{"formula": "Cs5P5Se12", "sg": "P-4", "measured": "volume 33.46 Å³/atom (292 K, diffraction)", "xc": "r2SCAN+rVV10", "volume per atom [Å³/atom]": 33}
{"formula": "C40 NbSi2", "sg": "P6222", "measured": "formation enthalpy -32.1 kcal/mol (298 K)", "xc": "RPBE", "ΔE_f [eV per atom]": -0.5}
{"formula": "tarapacaite (potassium chromate)", "measured": "refractive index 1.7261 (tarapacaite, anisotropic crystal)", "xc": "r2SCAN+D3", "remark": "of the electrons alone, at long wavelengths", "optical index n": 1.65, "refractive index anisotropy (Δn)": 0.0180}
{"formula": "calcite calcium carbonate", "measured": "shear modulus 32 GPa (295 K, Voigt-Reuss-Hill average of measured elastic constants), Young's modulus 84.3 GPa (calcite), Poisson's ratio 0.317 (calcite), C12 57.9 GPa (Brillouin spectroscopy), C13 54.46 GPa (calcite, single crystal, 298 K), C33 85.2 GPa (calcite)", "xc": "r²SCAN", "aggregate shear modulus [GPa]": 33.7, "Young's modulus (isotropic average) [GPa]": 89.1, "isotropic Poisson ratio ν": 0.322, "elastic stiffness coefficient c12 [GPa]": 65.6, "elastic stiffness coefficient c13 [GPa]": 60.6, "elastic stiffness coefficient c33 [GPa]": 89.7}